| compound | symmetry | method | remark | result | experiment |
|---|---|---|---|---|---|
| alpha-cristobalite O$_{2}$Si (110) surface | - | DFT-r2SCAN | - | surface energy 1.99 J/m² | O2Si (amorphous): mean surface energy = 0.26 J/m² (siloxane (Si-O-Si) surface) |
| BFe$_{2}$Ir$_{3}$ | P6$_{3}$/mmc | DFT-r2SCAN | - | volume 12.4 Å³ per atom | - |
| SSb$_{4}$Se$_{5}$ | P2$_{1}$/m | r²SCAN+rVV10 | - | energy of formation -0.29 eV per atom | - |
| LaO$_{6}$RuTi | P312 | DFT-r2SCAN | - | calculated band gap 1.43 eV | - |
| Nb$_{2}$Te$_{5}$Zn$_{2}$ | Cm | r²SCAN+rVV10 | - | volume 26.9 Å³ per atom | - |
| AgCl$_{12}$Cs$_{4}$Mn$_{2}$Tl | Cmmm | DFT-HSE06 | - | volume 30.2 Å³ per atom | - |
| CoVWN4 | P4122 | DFT-r2SCAN | - | energy of formation -0.40 eV per atom | - |
| Al$_{20}$LaMo$_{2}$ (100) surface | Fd$\bar{3}$m | DFT-r2SCAN | - | surface energy 1.11 J/m² | - |
| LaGeO2(PO4) | P21/c | DFT-r2SCAN | - | net moment 0.00 μB per atom | - |
| CoNi$_{5}$Si$_{3}$ | Pnma | DFT-r2SCAN | - | energy of formation -0.49 eV per atom | - |
| MnP-type AsFe | - | DFT-r2SCAN | - | bulk modulus 95 GPa | bulk modulus = 113.5 GPa (orthorhombic MnP-type, powder, 300 K, x-ray diffraction in diamond anvil cell) |
| BiFe | P6$_{3}$/mmc | r²SCAN+rVV10 | the magnetic order is undecided | largest atomic moment 2.82 μB; magnetisation 0.74 T; size of the spin polarisation at Fermi level 24 % | - |
| O$_{4}$V$_{3}$ | I4/mmm | DFT-r2SCAN | - | bulk modulus 197 GPa | - |
| tetragonal spinel Cr$_{2}$CuO$_{4}$ | - | r²SCAN+U | - | density 5.39 g/cm³; energy above competing phases 5 meV/atom | density = 5.4 g/cm³ (tetragonal, 298 K) |
| O$_{2}$W | P2$_{1}$/c | r²SCAN+U | - | energy of formation -1.84 eV per atom | formation enthalpy = -589.5 kJ/mol (monoclinic, 298 K) |
| Ba2V2Se5 | P-1 | DFT-r2SCAN | - | volume 27.6 Å³ per atom | - |